Pr5Th3N8 [R-3m] was studied in DFT (r2SCAN), where its shear modulus μ equals 93 GPa and its elastic modulus (E) equals 233 GPa.

Ba2SrLa2Cu2Ti3O15 [Pma2] was studied in r²SCAN+U, where its highest magnetic moment on any atom equals 0.69 μ_B, its magnetic polarization J equals 0.00 T and its E(lowest non-FM order) − E(FM) equals -59 meV per magnetic atom.

Within hybrid DFT (HSE06), Si24O48(O2) [P4/mmm] is found to have a computed min. direct gap of 5.37 eV.

Within DFT (r2SCAN), the pyrochlore Tb2Ge2O7(111) surface (remark: may be polar) is found to have a surface energy γ of 1.73 J/m2.

Within DFT (r2SCAN), La2BiInO7 [P4_122] is found to have an energy gain upon hole self-trapping of 0.41 eV and an ε_STH − ε_VBM of 1.08 eV.

KLa2GdO4I2 [P4/mmm] was studied in hybrid DFT (HSE06), where its computed min. direct gap equals 3.61 eV and its computed band-gap energy (incl. SOC) equals 3.59 eV.

K4SnS4 [P-43n] was studied in r²SCAN+rVV10, where its formation energy from the elements equals -1.25 eV/atom.

Ca3CdO4 [Pm-3m] was studied in G0W0 from r²SCAN, where its computed difference between the direct and fundamental G0W0 band gaps without excitonic effects equals 0.94 eV.

In the lab, MgO (rock salt, Fm-3m) shows a band gap of 7.7 eV. h-MgO was studied in hybrid DFT (HSE06), where its computed band gap equals 5.05 eV.

Within DFT (r2SCAN), Sc3ON2 [P6_3/mmc] is found to have a shear modulus μ of 123 GPa and an elastic modulus (E) of 306 GPa.

Within r²SCAN+rVV10, K2Ba [P6_3/mmc] (remark: the magnetic order is undecided) is found to have a net magnetization of 0.09 μ_B/atom.

Within DFT (r2SCAN), Ca4MgNi [F-43m] is found to have a density ρ of 2.19 g cm⁻³, a cohesive energy (E_coh) of 2.49 eV/atom and a DOS at E_F of 0.761 per eV per atom.

Within hybrid DFT (HSE06), Mg31HgSe31 [P4mm] is found to have a computed band gap of 2.70 eV.

Within r²SCAN+U, Ca6VMo5O24 [P-1] (remark: the magnetic order is undecided) is found to have a highest magnetic moment on any atom of 0.62 μ_B, a magnetic polarization J of 0.03 T and an E(lowest non-FM order) − E(FM) of 0.0 meV per magnetic atom.

As measured, SeO2 (P42/mbc) has a formation enthalpy of -225.67 kJ/mol (298 K). alpha-SeO2 was studied in DFT (r2SCAN), where its formation energy from the elements equals -0.70 eV/atom.

Within r²SCANh, Bi2Ti5Sn17O48 [C2/m] is found to have a computed band gap of 1.69 eV.

Within DFT (r2SCAN), Sr24B7N23 [P4mm] is found to have a density ρ of 4.23 g cm⁻³, an energy relative to competing phases of 28 meV/atom and a cohesive energy (E_coh) of 4.68 eV/atom.

Within r²SCAN+rVV10, Cs7Ca2H11 [I4/mmm] is found to have a net magnetization of 0.00 μ_B/atom.

the Rb2GdLuO4(110) surface [P2/m] was studied in r²SCAN+rVV10, where its surface energy γ equals 0.96 J/m2.

NiAs2O6 [P-31m] was studied in DFT (r2SCAN), where its density ρ equals 5.79 g cm⁻³, its energy relative to competing phases equals -47 meV/atom and its cohesive energy (E_coh) equals 4.36 eV/atom.

Er2Os3Ir [P6_3/mmc] was studied in RPBE (remark: −0.73 eV on another face), where its RPBE adsorption energy of N equals -1.32 eV.

Bi2NiGeO6 [R3] was studied in DFT (r2SCAN), where its highest magnetic moment on any atom equals 1.64 μ_B, its magnetic polarization J equals 0.00 T and its E(lowest non-FM order) − E(FM) equals -10 meV per magnetic atom.

In the lab, PNF2 (Cmc21) shows a volume of 14.20 Å³/atom (diffraction). PNF2 [Cmc21] was studied in r²SCAN+rVV10, where its volume equals 13.2 Å3/atom.

SrZn15SeS15 [Pc] was studied in r²SCANh, where its computed band gap equals 3.16 eV.